We ran hybrid DFT (HSE06) on Cd4Te2SeS (space group No. 121) and found that its calculated minimum direct band gap is 1.38 eV.
When Au2SiF8 (space group No. 2) is calculated with hybrid DFT (HSE06), the calculated minimum direct band gap is 2.93 eV.
When KC2N3 (space group No. 14) is calculated with hybrid DFT (HSE06), the calculated minimum direct band gap is 5.09 eV.
When SrZnO2 (space group Pnma) is calculated with hybrid DFT (HSE06), the calculated minimum direct band gap is 3.89 eV and the calculated E_g (with SOC) is 3.89 eV. Experiment gives SrZnO2 (Pnma) a band gap of 3.95 eV (nanostructure, optical absorption edge).
When Ca4Al2Si2O11 (space group R-3c) is calculated with hybrid DFT (HSE06), the calculated minimum direct band gap is 6.66 eV.
When CsCuS3 (space group No. 15) is calculated with hybrid DFT (HSE06), the calculated minimum direct band gap is 2.09 eV.
When YSc3O6 (space group No. 11) is calculated with r2SCANh, the calculated minimum direct band gap is 4.06 eV, the calculated density is 4.64 g/cm3 and the formation energy ΔE_cp relative to the most competing phases is 44 meV per atom.
We ran hybrid DFT (HSE06) on LiBaB3S6 (space group No. 9) and found that its calculated minimum direct band gap is 3.90 eV and its calculated E_g (with SOC) is 3.79 eV.